Computed values

Experimentally, Ti (P63/mmc) has a Poisson's ratio of 0.32 (commercially pure) and a longitudinal speed of sound of 6000 m/s (293 K). Experimentally, Ti (hcp, P63/mmc) has a transverse speed of sound of 3092 m/s (polycrystal). Experimentally, Ti (phase not stated) has a Debye temperature of 420 K (low temperature limit). According to GGA-PBEsol, face-centered cubic Ti has an elastic constant C$_{44}$ of 59.02 GPa, a Poisson's ratio ν$_H$ in the Hill approximation of 0.352, a v$_L$ (polycrystal) of 5.854 km s⁻¹, an isotropic aggregate V$_S$ of 2.795 km s⁻¹ and a Debye temperature from elastic wave velocities of 366.6 K.
According to r²SCAN, MnFeGe2O6 (space group C2/c) has a total magnetic moment per atom of 0.00 Bohr magnetons per atom.
At the GGA-PBE level, the strontium zirconium ruthenium oxide Sr$_2$ZrRuO$_6$ (space group C2/m) shows a density of states within about 0.2 eV of the Fermi energy of 0.278 states/eV per atom, a degree of spin polarisation around E$_F$ of -99.35 % and a highest spin moment of any atom of 1.095 μB.
When LiAuS (Fddd) is measured, a = 8.925, b = 8.969, c = 11.206 Å (153 K, diffraction, on the paper's own axes). At the GGA-PBE level, the lithium gold sulfide LiAuS (space group Fddd) shows a lattice constant a of 9.022 Å, a length of lattice vector b of 9.146 Å, a c of 11.32 Å, a crystal density of 6.709 g/cm^3 and an average nearest-neighbor distance ⟨d$_{NN}$⟩ of 2.410 Å.
According to DFT-LDA, the titanium palladium aluminum iodide TiPd$_4$AlI$_2$ (space group Imm2) (remark: doubtful: it includes the strain energy of another functional's geometry) has a formation energy per atom of -0.63 eV per atom.
Experimentally, unstrained MgI2 (P-3m1) has a density of 4.43 g/cm³ (observed density). At the PBE+D3(BJ) level, MgI2 (space group R-3m) (+3% biaxial strain in the (0001) plane) shows a lattice constant a of 4.248 Å, a c of 20.20 Å, a crystal density of 4.391 g/cm^3, an average nearest-neighbor distance ⟨d$_{NN}$⟩ of 2.946 Å, a d$_{min}$(I–first shell) of 2.946 Å and a longest center-to-vertex distance in the I coordination polyhedron of 2.946 Å.
At the PET-OMAD-S (machine-learned potential) level, Al$_3$P$_3$N$_8$ (space group R$\bar{3}$m) shows an elastic constant C$_{44}$ of 212.3 GPa.
At the GGA-PBEsol level, AuAg3Sn4 (space group C2/m) shows a density of states within about 0.2 eV of the Fermi energy of 0.359 states/eV per atom.
At the PBEsol+D3(BJ) level, InGa3SeS3 (space group P3m1) shows a formation energy per atom of -0.62 eV per atom.
At the r²SCAN level, the lithium vanadium chromium oxide Li$_3$V$_2$CrO$_6$ (space group C2/m) shows a total magnetic moment per atom of 0.00 Bohr magnetons per atom.
In the lab, CuO2 (Fmmm) at ambient pressure shows a volume of 18.93 Å³/atom (diffraction). According to SevenNet-0 (machine-learned potential), the copper oxide CuO$_2$ (space group Fd$\bar{3}$m) (under 4 GPa) has an average volume per atom of 11.2 Å3/atom.
According to PBE+U, Bi3Cr2MnO9 (space group Cmc21) has a highest spin moment of any atom of 3.950 μB.
Experiment gives HfO2 (amorphous) a band gap of 5.7 eV (electron energy loss spectroscopy). At the HSEsol level, the hafnium oxide HfO$_2$ (space group P4$_2$/nmc) shows a calculated bandgap of 6.21 eV.
According to rVV10, the magnesium tin zinc oxide MgSn$_3$Zn$_2$O$_6$ (space group P3m1) has a formation energy per atom of -1.50 eV per atom.
At the GGA-PBE level, Mn4SiGe3 (space group R3) (+3% biaxial strain in the (11-20) plane) shows a density of states within about 0.2 eV of the Fermi energy of 0.491 states/eV per atom, a degree of spin polarisation around E$_F$ of -21.38 %, a highest spin moment of any atom of 2.166 μB, an E$_{strain}$ of 17.95 meV atom⁻¹ and an average in-plane stress (tensile positive) of 7.254 GPa.
At the GGA-PBEsol level, LaSi (space group Cmcm) shows a lowest q = 0 optical phonon frequency ν$_{opt}$ (minus sign if imaginary) of 110.2 cm-1.
According to rev-vdW-DF2, wurtzite CdSe (space group P6$_3$mc) (under uniaxial strain of +2% in the [0001] direction) has a lowest q = 0 optical phonon frequency ν$_{opt}$ (minus sign if imaginary) of 37.54 cm-1.
At the GGA-PBE level, Cu$_6$PtGa intermetallic (space group P4/mmm) ((110)-plane biaxial strain: -2%) shows a density of states within about 0.2 eV of the Fermi energy of 0.356 states/eV per atom, an E$_{strain}$ of 7.259 meV atom⁻¹ and an average in-plane stress (tensile positive) of -4.327 GPa.
At the r²SCAN level, FeCoNi (space group P3m1) shows a density of states within about 0.2 eV of the Fermi energy of 0.954 states/eV per atom, a mean Fermi speed of 3.070 10⁵ m/s, a degree of spin polarisation around E$_F$ of -71.77 % and a highest spin moment of any atom of 2.889 μB.
At the GGA-PBEsol level, NbAsP (space group Cm) (under uniaxial strain of -0.75% in the [010] direction) shows a longest center-to-vertex distance in the As coordination polyhedron of 3.342 Å and an average strain perpendicular to the loading direction of 0.157 %.
At the GGA-PBEsol level, Hf$_3$CN$_2$ (space group P6$_3$22) ((0001)-plane biaxial strain: +1.6%) shows a density of states within about 0.4 eV of the Fermi energy of 0.289 states/eV per atom, an E$_{strain}$ of 11.64 meV atom⁻¹ and an average in-plane stress (tensile positive) of 9.860 GPa.
At the PET-OMat-S (machine-learned potential) level, TaO$_2$F (space group P4$_2$/mmc) ((001)-plane biaxial strain: -1.5%) shows an average volume per atom of 15.0 Å3/atom.
According to GGA-PBEsol, the strontium calcium tantalum oxide SrCaTa$_2$O$_6$ (space group I$\bar{4}$2m) has an average volume per atom of 12.6 Å3/atom.
At the GW (G₀W₀@PBEsol) level, sinoite (Si$_2$N$_2$O) ((001) biaxial strain, ε$_∥$ = +2.4%, ε$_⊥$ = 0) shows a calculated bandgap of 6.67 eV.
At the r2SCAN+rVV10 level, Ge$_4$SSe$_2$Te (space group Cm) shows a calculated bandgap of 0.44 eV.
According to HSE, a sheet of InGaTe2 has a calculated bandgap of 2.15 eV.
At the DFT-LDA level, ScTi$_6$V intermetallic (space group P$\bar{6}$m2) shows a density of states within about 0.2 eV of the Fermi energy of 1.125 states/eV per atom.
According to PBE+D4, Ga2Al2PAs3 (space group Cm) (-2% uniaxial strain along [100]) has an average volume per atom of 21.9 Å3/atom.
According to GGA-PBEsol, Pt$_8$GeSi$_7$ (space group Pm) has an average volume per atom of 15.1 Å3/atom.
According to EAM (force field), MoAg intermetallic (space group R$\bar{3}$m) has a K$_0$ of 130 GPa.
At the WC level, a freestanding sheet of yttrium selenide Y$_3$Se$_4$ shows a density of states within about 0.2 eV of the Fermi energy of 0.249 states/eV per atom.
According to MACE-MPA-0 (machine-learned potential), Fe2CoPdNi4 (space group C2/m) (remark: without LO-TO splitting) has a highest optical phonon frequency at Γ of 289 cm-1.